Q: What does DFT-HSE06 give for triclinic AuCs3O3 [#2]?
A: The E_f is -0.89 eV atom⁻¹.

Task: estimate the DFT-r2SCAN result for monoclinic Re2CaO6 [#14].
Answer: calculated density 7.94 g/cm³, cohesive energy per atom 5.88 eV atom⁻¹ and DOS at E_F 0.19 per eV per atom

Q: What does rev-vdW-DF2 give for Th2N2Te [I4/mmm]?
A: The E_f is -1.92 eV atom⁻¹.

Q: What does DFT-r2SCAN give for rhombohedral ScCuS2 [#160]?
A: The magnetic moment per atom is 0.00 Bohr magnetons per atom.

Task: estimate the DFT-r2SCAN result for orthorhombic Ta2LaO6 [#65].
Answer: magnetic moment per atom 0.00 Bohr magnetons per atom

Q: What does DFT-PBE give for hexagonal Mn6LuGe6 [#191]?
A: The average volume per atom is 14.4 Å³/atom.
When Mn6LuGe6 (P6/mmm) is measured, the volume is 14.69 Å³/atom (diffraction).

Q: What does r²SCAN+U give for tetragonal Fe2Pb2O5 [#119]?
A: The magnetic moment per atom is 0.00 Bohr magnetons per atom.

Q: What does DFT-PBE give for trigonal ZrNbCH [#164]?
A: The calculated density is 6.81 g/cm³, the formation energy with respect to competing phases is 32 meV per atom, the cohesive energy per atom is 6.49 eV atom⁻¹ and the DOS at E_F is 0.22 per eV per atom.

Q: What does r²SCAN+rVV10 give for trigonal Y2CBr2 [#156]?
A: The calculated density is 4.92 g/cm³, the formation energy with respect to competing phases is 29 meV per atom and the cohesive energy per atom is 5.40 eV atom⁻¹.

Task: estimate the DFT-r2SCAN result for tetragonal EuLi2SiO4 [#121].
Answer: largest atom-resolved magnetic moment 6.74 Bohr magnetons, μ_0M 0.92 T and ferromagnetic stabilization energy relative to the lowest competing magnetic order 2 meV per magnetic atom

Task: estimate the r²SCAN+rVV10 result for orthorhombic Ba4AsCl5 [#71].
Answer: magnetic moment per atom 0.00 Bohr magnetons per atom

Task: estimate the DFT-r2SCAN result for hexagonal GaNiLu [#189].
Answer: bulk modulus K 112 GPa